First-principles data

We ran GGA-PBE on Li2PbO2 (C2/c) (remark: without LO-TO splitting) and found that its highest zone-center phonon is 744 cm⁻¹.
When NaCl-type scandium monosulfide is calculated with GGA-PBE (remark: without LO-TO splitting), the highest zone-center phonon is 303 cm⁻¹.
We ran MACE-MPA-0 (machine-learned potential) on ordered W0.4Mo0.6N (P-6m2) (remark: without LO-TO splitting) and found that its highest zone-center phonon is 592 cm⁻¹.
When Y3Sc4InN8 (Pmmm) is calculated with GGA-PBEsol (remark: without LO-TO splitting), the highest zone-center phonon is 653 cm⁻¹.
We ran r2SCAN+rVV10 on titanium nitride ((001)-plane biaxial strain: +1.5%) (remark: without LO-TO splitting) and found that its highest zone-center phonon is 546 cm⁻¹.
We ran SevenNet-0+D3(BJ) (machine-learned potential) on Lu4Ti3O12 (R-3) (remark: without LO-TO splitting) and found that its highest zone-center phonon is 750 cm⁻¹.
When CuInSn2P4 (I-4) is calculated with PET-MAD-S 1.6 (machine-learned potential) (remark: without LO-TO splitting), the highest zone-center phonon is 334 cm⁻¹.
We ran SevenNet-0 (machine-learned potential) on ordered W0.5Mo0.5O2 (Pnc2) (remark: doubtful: it relaxed to a cell whose proportions differ from the given one's by over 8%; without LO-TO splitting) and found that its highest zone-center phonon is 746 cm⁻¹.
We ran GGA-PBE on OsRuAs4 (P2/m) (-0.75% [001] uniaxial strain) (remark: without LO-TO splitting) and found that its highest zone-center phonon is 306 cm⁻¹.
When MgCu2 (Fd-3m) is calculated with GGA-PBEsol (remark: without LO-TO splitting), the highest zone-center phonon is 314 cm⁻¹.
When Ag2ZnGeH8 (P3m1) is calculated with PET-MAD-S 1.6 (machine-learned potential) (remark: without LO-TO splitting), the highest zone-center phonon is 2030 cm⁻¹.
We ran GGA-PBE on Hf3InN4 (Pm-3m) (remark: without LO-TO splitting) and found that its highest zone-center phonon is 447 cm⁻¹.
When Ti2Pt2SiGe (P-4m2) (-3.6% [100] uniaxial strain) is calculated with AM05 (remark: without LO-TO splitting), the highest zone-center phonon is 343 cm⁻¹.
When indium antimonide is calculated with LDA (remark: without LO-TO splitting), the highest zone-center phonon is 178 cm⁻¹. In the lab, it shows a highest zone-centre phonon of 179.5 cm⁻¹ (300 K, THz-TDS and far-FTIR reflectivity).
When 3C-silicon carbide (+3% equibiaxial strain in (111), other strain components zero) is calculated with GGA-PBEsol (remark: without LO-TO splitting), the highest zone-center phonon is 764 cm⁻¹. In the lab, unstrained SiC (3C (zinc blende), F-43m) shows a highest zone-centre phonon of 797.5 cm⁻¹ (292 K, FTIR reflectance).
When PbSnCdSe3 (I4mm) is calculated with PET-OMAD-S (machine-learned potential) (remark: without LO-TO splitting), the highest zone-center phonon is 158 cm⁻¹.